Q: What does GGA-PBEsol give for Co2Ga2Ge in P-3m1 (remark: without LO-TO splitting)?
A: The highest-frequency Γ mode without LO–TO splitting is 283 cm^-1.

Experimentally, unstrained Ge (4-layer polytype, P63/mmc) has a highest zone-centre phonon of 299 cm⁻¹ (powder, Raman).
Q: What does optB88-vdW give for hexagonal-diamond Ge in P63/mmc (+2% uniaxial strain along [1-100]) (remark: without LO-TO splitting)?
A: The highest-frequency Γ mode without LO–TO splitting is 269 cm^-1.

Task: estimate the vdW-DF2 result for BiIn4Sb3 in P-43m (+2.4% uniaxial strain along [001], other dimensions held) (remark: without LO-TO splitting).
Answer: highest-frequency Γ mode without LO–TO splitting 134 cm^-1

Q: What does rev-vdW-DF2 give for LaIrGe2Sn in I4mm (remark: without LO-TO splitting)?
A: The highest-frequency Γ mode without LO–TO splitting is 240 cm^-1.

Q: What does r²SCAN give for RbCs3S2 in P-4m2 (remark: without LO-TO splitting)?
A: The highest-frequency Γ mode without LO–TO splitting is 176 cm^-1.

Task: estimate the SevenNet-0 (machine-learned potential) result for SnNiSrN in P4/nmm (remark: without LO-TO splitting).
Answer: highest-frequency Γ mode without LO–TO splitting 542 cm^-1

Task: estimate the GGA-PBEsol result for NaFeO3 in R-3c (remark: not the ground state; without LO-TO splitting).
Answer: highest-frequency Γ mode without LO–TO splitting 723 cm^-1

Task: estimate the HSE result for calcium nitride in P-3m1 (-2.4% biaxial strain in the (10-10) plane) (remark: without LO-TO splitting).
Answer: highest-frequency Γ mode without LO–TO splitting 433 cm^-1